vanadium manganese silicide V₂MnSi₂ (space group #127) / DFT-r2SCAN / site magnetic moment (max.): 3.17 Bohr magnetons / saturation magnetic polarisation Js: 0.00 T / abs((N_↑ − N_↓)/(N_↑ + N_↓)) at EF: 0.0 % / energy gain of the FM state over the most stable alternative spin configuration: -70 meV per magnetic atom
Co₄Rh intermetallic (space group #87) / DFT-r2SCAN / site magnetic moment (max.): 2.05 Bohr magnetons / saturation magnetic polarisation Js: 1.72 T / abs((N_↑ − N_↓)/(N_↑ + N_↓)) at EF: 63 % / energy gain of the FM state over the most stable alternative spin configuration: 229 meV per magnetic atom
Cr₂Se₂BrCl (space group #156) / r2SCAN+rVV10 / site magnetic moment (max.): 2.96 Bohr magnetons / saturation magnetic polarisation Js: 0.53 T / energy gain of the FM state over the most stable alternative spin configuration: 0.0 meV per magnetic atom
sodium chromium nitride NaCrN₂ (space group #166) / DFT-r2SCAN / site magnetic moment (max.): 1.37 Bohr magnetons / saturation magnetic polarisation Js: 0.30 T / energy gain of the FM state over the most stable alternative spin configuration: 5 meV per magnetic atom
cadmium iron oxide CdFeO₃ (space group #148) / DFT-r2SCAN / site magnetic moment (max.): 3.25 Bohr magnetons / saturation magnetic polarisation Js: 0.81 T / abs((N_↑ − N_↓)/(N_↑ + N_↓)) at EF: 100 % / energy gain of the FM state over the most stable alternative spin configuration: 2 meV per magnetic atom
magnesium iron chromium oxide Mg₂Fe₃CrO₈ (space group #166) / r2SCAN+U / site magnetic moment (max.): 4.02 Bohr magnetons / saturation magnetic polarisation Js: 0.93 T / energy gain of the FM state over the most stable alternative spin configuration: -27 meV per magnetic atom
MnSbO₂F (space group #9) / r2SCAN+U / site magnetic moment (max.): 4.14 Bohr magnetons / saturation magnetic polarisation Js: 0.00 T / energy gain of the FM state over the most stable alternative spin configuration: -15 meV per magnetic atom
K₃MnO₃I (space group #176) / r2SCAN+rVV10 / site magnetic moment (max.): 2.40 Bohr magnetons / saturation magnetic polarisation Js: 0.00 T / energy gain of the FM state over the most stable alternative spin configuration: -165 meV per magnetic atom
Ra2MnIF5 (space group Immm) / DFT-HSE06 / site magnetic moment (max.): 4.28 Bohr magnetons / saturation magnetic polarisation Js: 0.00 T / energy gain of the FM state over the most stable alternative spin configuration: -7 meV per magnetic atom
V2O3F (space group C2/m) / r2SCAN+U / site magnetic moment (max.): 1.47 Bohr magnetons / saturation magnetic polarisation Js: 0.55 T / energy gain of the FM state over the most stable alternative spin configuration: 4.9 meV per magnetic atom
TlVF3 (space group P63mc) / r2SCAN+U / site magnetic moment (max.): 2.21 Bohr magnetons / saturation magnetic polarisation Js: 0.00 T / energy gain of the FM state over the most stable alternative spin configuration: -93 meV per magnetic atom
cesium nickel oxide Cs₉Ni₈O₁₇ (space group #8) / r2SCAN+U (remark: the magnetic order is undecided) / site magnetic moment (max.): 0.82 Bohr magnetons / saturation magnetic polarisation Js: 0.12 T
Cd2CrO4 (space group Fd-3m) / r2SCAN+U (remark: the magnetic order is undecided) / site magnetic moment (max.): 1.57 Bohr magnetons / saturation magnetic polarisation Js: 0.26 T / energy gain of the FM state over the most stable alternative spin configuration: 0.0 meV per magnetic atom
rubidium copper manganese chloride Rb₂CuMnCl₆ (space group #5) / r2SCAN+U+rVV10 / site magnetic moment (max.): 4.32 Bohr magnetons / saturation magnetic polarisation Js: 0.00 T / energy gain of the FM state over the most stable alternative spin configuration: -4 meV per magnetic atom
sodium copper nickel oxide Na₅Cu₂Ni₃O₁₀ (space group #12) / r2SCAN+U (remark: the magnetic order is undecided) / site magnetic moment (max.): 0.98 Bohr magnetons / saturation magnetic polarisation Js: 0.06 T / energy gain of the FM state over the most stable alternative spin configuration: -3.7 meV per magnetic atom
lutetium copper ruthenium oxide Lu₂CuRuO₆ (space group #14) / DFT-HSE06 / site magnetic moment (max.): 1.12 Bohr magnetons / saturation magnetic polarisation Js: 0.00 T / energy gain of the FM state over the most stable alternative spin configuration: -38 meV per magnetic atom
magnesium manganese aluminum oxide MgMnAl₂O₆ (space group #146) / r2SCAN+U (remark: the magnetic order is undecided) / site magnetic moment (max.): 2.64 Bohr magnetons / saturation magnetic polarisation Js: 0.39 T / energy gain of the FM state over the most stable alternative spin configuration: 0.0 meV per magnetic atom
Co₂HfIn intermetallic (space group #225) / DFT-r2SCAN / site magnetic moment (max.): 1.38 Bohr magnetons / saturation magnetic polarisation Js: 0.00 T / abs((N_↑ − N_↓)/(N_↑ + N_↓)) at EF: 0.0 % / energy gain of the FM state over the most stable alternative spin configuration: -88 meV per magnetic atom
tetragonal Rh₂CoSb / DFT-r2SCAN / site magnetic moment (max.): 1.98 Bohr magnetons / saturation magnetic polarisation Js: 0.44 T / abs((N_↑ − N_↓)/(N_↑ + N_↓)) at EF: 5 % / energy gain of the FM state over the most stable alternative spin configuration: 85 meV per magnetic atom [experimental value: ordered moment 1.95 μB (single crystal, for Co, 25 K, XMCD sum rules), saturation moment per atom 0.65 μB (tetragonal D0_22 Heusler, single crystal, 2 K, magnetometry)]
Ca3CoFe8O16 (space group R3m) / DFT-r2SCAN / site magnetic moment (max.): 3.88 Bohr magnetons / saturation magnetic polarisation Js: 0.00 T / energy gain of the FM state over the most stable alternative spin configuration: -65 meV per magnetic atom
rhombohedral double perovskite La₂NiMnO₆ / r2SCAN+rVV10 / site magnetic moment (max.): 2.62 Bohr magnetons / saturation magnetic polarisation Js: 0.51 T / energy gain of the FM state over the most stable alternative spin configuration: 27.9 meV per magnetic atom [experimental value: La2NiMnO6 (P21/c): net moment 0.495 μB/atom (roughly, at 5 K, from the saturation magnetisation, on a polycrystal); La2NiMnO6 (double perovskite): ordered moment 3 μB (ceramic, for Mn, neutron diffraction)]
C15 HfFe₂ (space group #227) / DFT-PBE / site magnetic moment (max.): 1.90 Bohr magnetons / saturation magnetic polarisation Js: 0.87 T / abs((N_↑ − N_↓)/(N_↑ + N_↓)) at EF: 5 % / energy gain of the FM state over the most stable alternative spin configuration: 85 meV per magnetic atom [experimental value: saturation moment per atom 1.12 μB (4.2 K, saturation magnetization)]
YScSb (space group P4/nmm) / r2SCAN+rVV10 (remark: the magnetic order is undecided) / site magnetic moment (max.): 0.29 Bohr magnetons / saturation magnetic polarisation Js: 0.05 T / abs((N_↑ − N_↓)/(N_↑ + N_↓)) at EF: 24 % / energy gain of the FM state over the most stable alternative spin configuration: 1 meV per magnetic atom
KLaTc2O6 (space group Pmma) / DFT-r2SCAN / site magnetic moment (max.): 1.38 Bohr magnetons / saturation magnetic polarisation Js: 0.00 T / energy gain of the FM state over the most stable alternative spin configuration: -384 meV per magnetic atom